We ran DFT (r2SCAN) on In5Te2Se2S [R3m] and found that its a is 4.191 Å and its unit-cell edge length c is 53.04 Å. When a (001) slab of In4Ni4Ca3 (about 8 Å thick (on the ordered crystal's own axes), with Ga for the outermost In) is calculated with HISS (remark: doubtful), the WF is 4.01 eV. We ran SCAN+rVV10 on a neutral antimony-on-gallium antisite (SbGa) (site 2 of 4) in Ga7AsSb6 [Imm2] (28-atom cell, from the pure elements) (remark: doubtful: it includes the strain energy of another functional's geometry) and found that its formation energy E_f is 1.77 eV. When substitutional tantalum on the hafnium site (TaHf) in C15 Fe2Hf [Fd-3m] (25% Ta) is calculated with DFT (r2SCAN), the a is 6.984 Å, the average distance from the dopant site to its 16 nearest neighbors is 2.918 Å and the lattice volume change on a per-atom basis is -1.907 %. When substitutional tungsten on the zirconium site (WZr) in InZr2N MAX phase (25% W) is calculated with DFT (PBEsol), the electronic density of states near the Fermi level (within about 0.4 eV) is 0.469 states/eV per atom. When substitutional chlorine on the tellurium site (ClTe) in MoNbSe3Te [P-3m1] (1 in 6) is calculated with r2SCAN+rVV10, the electronic density of states near the Fermi level (within about 0.4 eV) is 0.387 states/eV per atom. When Ge substituting for Bi in Ag4BiSb [F-43m] (1 in 4) is calculated with DFT (PBEsol), the electronic density of states near the Fermi level (within about 0.4 eV) is 0.374 states/eV per atom. When Pb4BaTe5 [Immm] is calculated with TPSSh, the computed bandgap is 1.66 eV. When Sn2Zn2Cu4SeS7 [Cc] (far pair) is calculated with rSCAN (remark: doubtful), the computed maximum bandgap in the neighbourhood of the Fermi energy is 0.480 eV. We ran optB86b-vdW on Hf substituting for Zr (site 3 of 3) in Zr5Ru [P4/mmm] (1 in 20) (remark: doubtful: it includes the strain energy of another functional's geometry) and found that its substitutional energy is 0.06 eV. We ran hybrid DFT (HSE06) on the (10-11) surface of V4W [R-3m] (10.6 Å film) and found that its electronic density of states near the Fermi level (within about 0.2 eV) is 0.833 states/eV per atom. We ran N12 on S substituting for Br (next to 2 Bi) in Cs3Bi2Br9 [P-3m1] (1 in 18) and found that its computed maximum bandgap in the neighbourhood of the Fermi energy is 2.191 eV and its computed E_gap (HOMO-LUMO) is 0.039 eV. Measurements on Cs3Bi2Br9 (P-3m1) find an optical gap of 2.84 eV (at the exciton peak, at room temperature, by spectroscopic ellipsometry, on a single crystal). We ran WC on Ag2Al2SSe3 [C2] (remark: doubtful: it includes the strain energy of another functional's geometry) and found that its E_f is -0.62 eV per atom. We ran PET-OMat-S (machine-learned potential) on hexagonal Sm2O3(0001) [P-3m1] (11.5 Å film) and found that its surface energy per unit area is 0.77 J/m². When SnAlZn2Ba(100) [I4mm] (11.5 Å film) is calculated with rev-vdW-DF2, the WF is 3.70 eV. When Ti3Si2 [P4/mbm] is calculated with hybrid DFT (HSE06), the electronic density of states near the Fermi level (within about 0.4 eV) is 0.551 states/eV per atom. We ran HSEsol on ZnHg2STe2(100) [I-4m2] (6.5 Å film) and found that its IP is 5.49 eV. We ran hybrid DFT (HSE06) on a neutral C interstitial in BaCo2B2 [I4/mmm] (25-atom cell) and found that its electronic density of states near the Fermi level (within about 0.4 eV) is 0.267 states/eV per atom. We ran rev-vdW-DF2 on a 2D sheet of TiZrS2Se2 [P2/m] (2 layers) and found that its WF is 5.79 eV. We ran DFT (PBEsol) on substitutional cesium on the potassium site (CsK) in cubic MnK2F6 (1 in 8) and found that its substitutional energy is 0.04 eV. We ran SCAN+rVV10 on a neutral palladium-on-cadmium antisite (PdCd) in CdPd5P [P4/mmm] (28-atom cell, from the pure elements) (remark: doubtful: it includes the strain energy of another functional's geometry) and found that its formation energy E_f is 1.40 eV. We ran HSE03 on Si substituting for P in Ba4Au2AsP [P2/m] (1 in 4) and found that its total spin magnetic moment of the cell is 1 Bohr magnetons and its largest atomic spin magnetic moment is 0.219 Bohr magnetons. We ran DFT (PBEsol) on Co7Mn3(101) [P4/mmm] (9.6 Å film) (remark: not the ground state; doubtful) and found that its average nearest-neighbor distance is 2.379 Å, its film thickness (nucleus to nucleus) is 9.019 Å and its shortest interatomic distance d_min is 2.326 Å. When ZnLiPO4(100) [I-4] (11.8 Å film) is calculated with hybrid DFT (HSE06), the IP is 8.85 eV. When substitutional tin on the titanium site (SnTi) in C54-TiSi2 (1 in 12) is calculated with DFT (LDA), the electronic density of states near the Fermi level (within about 0.4 eV) is 0.393 states/eV per atom. When a 2D sheet of InSbS4 [P2/m] (3 layers) is calculated with hybrid DFT (HSE06), the IP is 6.95 eV. We ran PBEsol+DMFT on Mg substituting for Ca in CaTi2O4 [Cmcm] (1 in 6) and found that its highest long-lived on-site d-electron moment in the paramagnetic (PM) phase is 0.256 Bohr magnetons and its maximum equal-time d-shell moment is 1.346 Bohr magnetons. We ran PBEsol+DMFT on Fe2CsSe3(110) [Cmcm] (14.8 Å film) and found that its computed bandgap is 0.00 eV. We ran DFT (PBEsol) on Nb2O3(10-11) [R-3] (12.5 Å film) and found that its surface energy per unit area is 0.86 J/m². We ran DFT (LDA) on Ta substituting for Zr in Zr2VFe3 [R-3m] (1 in 8) and found that its electronic density of states near the Fermi level (within about 0.4 eV) is 1.222 states/eV per atom, its spin polarisation near the Fermi level is -10.25 %, its total spin magnetic moment of the cell is 11.59 Bohr magnetons and its largest atomic spin magnetic moment is 1.322 Bohr magnetons. When La2AsTe(110) [P4/mmm] (9.4 Å film) is calculated with AM05 (remark: doubtful: it includes the strain energy of another functional's geometry), the surface energy per unit area is 0.49 J/m². We ran hybrid DFT (HSE06) on CaBaLi2P2(11-20) [P-3m1] (8.8 Å film) and found that its computed direct band gap is 1.690 eV.